Within PET-OMat-S (machine-learned potential), Ti3Fe4Ga (P4/mmm) is found to have a Voigt–Reuss–Hill shear modulus of 94.68 GPa, a Hill Young's modulus EH of 240.1 GPa, an elastic stiffness coefficient c11 of 320.5 GPa, an elastic stiffness coefficient c12 of 98.55 GPa, an elastic stiffness coefficient c13 of 94.15 GPa and an elastic stiffness coefficient c33 of 339.0 GPa.
Au7AgCuSn3 (Imm2) (-2.4% uniaxial strain along [010]) was studied in DFT-PBEsol, where its calculated band gap equals 0.00 eV.
GeH3F2NOS (P-1) (at 0.5 GPa) was studied in PET-MAD-S 1.6+D3(BJ) (machine-learned potential), where its volume per atom equals 12.8 Å^3/atom.
La3Cu2Sn4 (C2/m) was studied in DFT-r2SCAN, where its density of states within about 0.2 eV of the Fermi energy equals 0.427 states/eV per atom.
Within DFT-r2SCAN, CoNi3Si4 (Pmc2_1) (-1.5% biaxial strain in the (001) plane) is found to have a volume per atom of 11.6 Å^3/atom.
YbPt5 (Cm) (+2% biaxial strain in the (001) plane) was studied in DFT-PBEsol, where its mean biaxial stress (tension positive) equals 5.953 GPa.
CH3Cl (Cmc2_1) was studied in rVV10, where its conduction-band effective mass equals 0.87 m_e.
ZrSnPtSe6 (P3m1) was studied in DFT (LDA), where its density of states within about 0.2 eV of the Fermi energy equals 0.132 states/eV per atom.
Ba2TiGeO6 (P4/mmm) was studied in SevenNet-0 (machine-learned potential) (remark: without LO-TO splitting), where its ω_max(Γ) equals 640 1/cm.
Measurements on Cu2ZnGeSe4 (phase not stated) find a band gap of 1.63 eV (direct). Within HISS+SOC, stannite CZGSe is found to have a calculated band gap of 1.32 eV.
Within DFT (LDA), Co4AgFe (Pmm2) is found to have a volume per atom of 11.3 Å^3/atom.
Experimentally, InAs (F-43m) has a volume of 27.79 Å³/atom (diffraction). InAs (indium(III) arsenide) (P6_3/mmc) was studied in DFT-PBEsol, where its volume per atom equals 22.9 Å^3/atom.